DFT results

| Crystal | Space group | Case | Method | Remark | Enthalpy of formation [eV atom⁻¹] | measured |
|---|---|---|---|---|---|---|
| ordered Ba0.5Sr0.5AuAs | No. 164 | superlattice period 1 + 1 | r²SCAN | - | -1.09 | - |
| Ti2In2N | R-3m | - | r²SCAN | - | -0.95 | - |
| Co4FeGa2Zn | No. 123 | - | SevenNet-l3i5 (machine-learned potential) | - | -0.21 | - |
| SnTi6Zn | No. 123 | superlattice period 1 + 1 | LDA | doubtful: it includes the strain energy of another functional's geometry | -0.22 | - |
| FeMnMoV4W | No. 6 | superlattice period 2 + 2 | SevenNet-0 (machine-learned potential) | - | -0.17 | - |
| ordered CuCNSe0.5S0.5 | No. 156 | superlattice period 2 + 2 | MACE-MPA-0 (machine-learned potential) | - | 0.13 | - |
| CoGe6NiPdPt3 | No. 6 | - | GGA-PBEsol | - | -0.35 | - |
| ordered Zr2Si0.5Ge0.5 | No. 127 | superlattice period 2 + 2 | r²SCAN | - | -0.83 | - |
| AsNbP | No. 13 | superlattice period 2 + 2 | PET-MAD-S 1.6 (machine-learned potential) | - | -0.67 | - |
| CoLa2Ni | No. 164 | superlattice period 1 + 1 | AM05 | doubtful: it includes the strain energy of another functional's geometry | -0.10 | - |
| AgIn2 | P63/mmc | - | GGA-PBEsol | - | 0.01 | - |
| LiSePS | Pm | - | LDA | - | -0.67 | - |
| GeIr | No. 62 | - | GGA-PBEsol | - | -0.33 | formation enthalpy = -66.21 kJ/mol (direct synthesis calorimetry) |
| ordered Hf0.5Zr0.5CuSn0.5Si0.5P | No. 115 | superlattice period 2 + 2 | PET-MAD-S 1.6 (machine-learned potential) | - | -0.62 | - |
| Au4Ba3Pd4Pt | No. 12 | superlattice period 1 + 1 | r²SCAN | - | -0.65 | - |
| AgCuGa2Se2Te2 | No. 5 | - | GGA-PBEsol | - | -0.31 | - |
| CsKN4NbV | No. 25 | superlattice period 2 + 2 | r²SCAN | - | -0.98 | - |
| Mn4Fe2Pb3Ge3 | Pmma | 2 + 2 superlattice | HSE06 | doubtful: it includes the strain energy of another functional's geometry | 0.33 | - |
| delafossite AlCuO2 | No. 166 | - | GGA-PBEsol | - | -2.11 | - |
| BrFK | No. 139 | - | HSE06 | - | -1.89 | - |
| Co2LiSi | No. 225 | - | r²SCAN+rVV10 | - | -0.31 | - |
| Bi2LuO8Y | No. 2 | superlattice period 2 + 2 | HSE06 | - | -2.00 | - |
| M'-O4TaY | No. 13 | - | BLYP | doubtful: it includes the strain energy of another functional's geometry | -3.57 | formation enthalpy = -3.571 eV/atom (M' monoclinic, powder, 298 K, oxide melt solution calorimetry with literature oxide enthalpies) |
| ordered Hf2CrZn0.5Cd0.5 | No. 47 | superlattice period 2 + 2 | TM | doubtful: it includes the strain energy of another functional's geometry | 0.00 | - |